First-principles data

monoclinic AlGa$_2$YN$_4$ in P2/m, monoclinic
functional: PBE
bulk elastic modulus: 163 GPa

monoclinic SnGe$_2$Si$_3$N$_8$ in Pm, monoclinic, Al replacing Ge (site 1 of 2), substitution level 1/4
functional: PBEsol
lattice parameter a: 7.904 Å
b lattice parameter: 3.037 Å
c: 8.017 Å
average distance from the dopant site to its 4 nearest neighbors: 1.866 Å
relative variation of the volume per atom: 0.436 %

orthorhombic PdPtSi$_2$ in Pmn2$_1$, orthorhombic, Ga replacing Si (site 2 of 2), 25% Ga doping
functional: PBE
mean density of states in a window of roughly ±0.4 eV centred on E$_F$: 0.232 states/eV per atom

tetragonal IrBa$_2$O$_4$ in I4/mmm, tetragonal, (0 0 1) surface, film thickness 19.6 Å
functional: r2SCAN
mean density of states in a window of roughly ±0.2 eV centred on E$_F$: 0.468 states/eV per atom

cubic barium fluoride, La replacing Ba, substitution level 1/8
functional: PBE
remark: doubtful
computed largest energy gap near the Fermi level: 6.358 eV
lab value: undoped BaF2 (cubic fluorite, Fm-3m): band gap 11.0 eV

willemite-II silicon nitride, neutral Si vacancy, 28-atom supercell
functional: r2SCAN
mean outward relaxation of the nearest neighbours around the defect: 0.132 Å
greatest distance moved by any host atom: 0.151 Å

hexagonal nickel(II) telluride, (10$\bar{1}$0) surface, film thickness 10.3 Å
functional: PBEsol
E$_{surf}$: 0.61 J/m^2

cubic CuIrBeLi in F$\bar{4}$3m, cubic, (1 1 0) surface, film thickness 7.8 Å
functional: PBEsol
mean nearest-neighbour distance: 2.332 Å
extent of the slab's atomic coordinates along the surface normal: 7.741 Å
minimum nearest-neighbour distance: 2.237 Å

TaRuN in P4/nmm, neutral Ru vacancy, 24-atom cell, from the pure elements
functional: PBE
defect formation energy: 0.51 eV

hexagonal GaInO$_3$
functional: SevenNet-l3i5 (machine-learned potential)
average volume per atom: 12.0 Å3/atom
lab value: volume 11.42 Å³/atom (diffraction)

TaSe2, Cl substituting for Se in a sheet, 7.14% Cl
functional: LDA
remark: doubtful
workfunction: 5.58 eV

orthorhombic Nb$_2$AsP in Imm2, orthorhombic, (0 1 0) surface, film thickness 3.4 Å
functional: PBE
E$_{surf}$: 1.79 J/m^2

B2 ZnTi, Mo replacing Ti, substitution level 1/16
functional: PET-OMat-S (machine-learned potential)
substitution energy: 1.02 eV

wurtzite indium antimonide, (11$\bar{2}$0) surface, film thickness 11.4 Å
functional: PBE
remark: doubtful: it includes the strain energy of another functional's geometry
E$_{surf}$: 0.29 J/m^2

monoclinic MoTaSe$_4$ in Cm, monoclinic, free-standing 2D crystal, 2-layer stack
functional: LDA
mean density of states in a window of roughly ±0.2 eV centred on E$_F$: 0.605 states/eV per atom

rocksalt sodium fluoride in Fm$\bar{3}$m, cubic, (1 1 0) surface, film thickness 11.3 Å
functional: r2SCAN
mean nearest-neighbour distance: 2.253 Å
extent of the slab's atomic coordinates along the surface normal: 9.664 Å
minimum nearest-neighbour distance: 2.222 Å

covellite copper monosulfide in P6$_3$/mmc, hexagonal, neutral S vacancy (5-fold site), 36-atom cell, Cu-rich growth conditions
functional: PBE
defect formation energy: 2.23 eV

orthorhombic HgYCsSe$_3$ in Cmcm, orthorhombic, (1 1 0) surface, film thickness 12.2 Å
functional: r2SCAN
E$_{vac}$ − E$_{VBM}$: 5.37 eV

tetragonal ZrHfSi$_2$O$_8$ in I$\bar{4}$, tetragonal, neutral Si vacancy (site 1 of 2), 24-atom supercell
functional: PW91
computed largest energy gap near the Fermi level: 3.813 eV

MoSSe in P63mc
functional: PBE0@PBE
computed bandgap: 1.77 eV
lab value: MoSSe (Janus 1H monolayer, P3m1): optical gap 1.75 eV (monolayer, 77 K, photoluminescence)

orthorhombic CuAl$_2$ in Immm, orthorhombic, Ga replacing Al, substitution level 1/18
functional: LDA
remark: doubtful: it includes the strain energy of another functional's geometry
substitution energy: 0.09 eV

alpha-quartz silica, (0001) surface, film thickness 11.0 Å
functional: HSE06@PBE
CBM depth below vacuum: 4.22 eV
lab value: SiO2 (amorphous): electron affinity 0.9 eV (300 K, approximate)

In2AlP2As in P3m1, (11-20) surface, 8.3 Å film
functional: PBE0@PBE
CBM depth below vacuum: 3.39 eV

α-mercuric iodide, free-standing 2D crystal, 3-layer stack
functional: HSE06
CBM depth below vacuum: 4.32 eV